HSE06 gives HgCdSBr (space group Cmmm) an a of 9.745 Å, a length of lattice vector b of 17.143 Å and a lattice parameter c of 5.468 Å.

SCAN predicts that geikielite (MgTiO3) (space group R-3) (remark: without LO-TO splitting) has a maximum zone-center phonon frequency (no LO-TO splitting) of 723 1/cm. As measured, MgTiO3 (R-3) has a highest zone-centre phonon of 714 cm⁻¹ (powder, 293 K, Raman spectroscopy).

vdW-DF3-opt2 gives tetragonal BaMn2P2 (space group I4/mmm) a volume of 18.1 A^3/atom. Experimentally, BaMn2P2 (I4/mmm) has a volume of 21.29 Å³/atom (diffraction).

BLYP predicts that cubic MgO (space group Fm-3m) has a formation enthalpy of -2.88 eV atom⁻¹. In experiments on it, the formation enthalpy is -601.7 kJ/mol (NaCl type, 298 K).